DFT results

| crystal | space group | system | functional | remark | result | observed |
|---|---|---|---|---|---|---|
| ordered Sn1.5Si1.5N4 | No. 6 | - | r2SCAN meta-GGA | - | mean interatomic distance between tin and its 4 nearest neighbouring atoms 2.015 Å | - |
| PdNi3Si4 | No. 6 | Zn substituting for Ni (ZnNi) (site 3 of 3), 8.33% Zn | r2SCAN meta-GGA | - | DOS near EF (about ±0.4 eV) 0.300 states/eV per atom | - |
| ordered Ta0.5Nb0.5N(1 0 0) surface | No. 44 | 5.9 Å film | GGA-PBEsol | - | surface formation energy 3.27 J m-2 | - |
| body-centered cubic Nb(1 1 0) surface | - | 11.7 Å film | GGA-PBE | - | workfunction 4.50 eV | work function 4.63 eV ((110) face) |
| GeBi2Te4 | R3m | sheet, 1 layer | PBEsol0 | doubtful | EA 4.94 eV | - |
| C54 TiSi2(0 1 0) surface | - | 10.3 Å film | AM05 | - | DOS near EF (about ±0.2 eV) 0.571 states/eV per atom | - |
| ordered Cd0.5Zn0.5Se(11-20) surface | No. 156 | 8.3 Å film | GGA-PBE | - | ionization potential (IP) 5.81 eV | - |
| wurtzite BN(11-20) surface | - | 6.4 Å film | GGA-PBE | - | ionization potential (IP) 6.48 eV | - |
| GaAl2 | - | (001)-oriented film, about 9 Å thick ({111} on the underlying cubic axes), with Sn for the outermost Al | PW91 | - | DOS near EF (about ±0.2 eV) 0.513 states/eV per atom | - |
| NaCuO2 | C2/m | - | GGA-PBE | - | calculated Eg^dir 0.834 eV | - |
| 2H-SnS2 | No. 164 | 2D sheet, 2 layers | r2SCAN meta-GGA | - | ionization potential (IP) 7.06 eV | SnS2 (P-3m1): ionisation energy 6.54 eV |
| Hf5CN4 | No. 166 | - | GGA-PBE | - | DOS near EF (about ±0.4 eV) 0.265 states/eV per atom | - |
| InGaAlAs3 | - | (11-20) film, about 8 Å thick (on the ordered crystal's own axes), with Sb for the outermost As | HSE06@PBE | - | ionization potential (IP) 5.31 eV | - |
| ordered AlP0.5As0.25Sb0.25(0 1 0) surface | No. 8 | 8.1 Å film | GGA-PBE | - | surface formation energy 0.64 J m-2 | - |
| In4GaAs5 | Imm2 | (100) surface, 8.6 Å film | RPBE | - | EA 3.94 eV | - |
| Bi4Sb2Te9 | No. 12 | 2D sheet, 1 layer | PBE+D3 | - | EA 4.21 eV | - |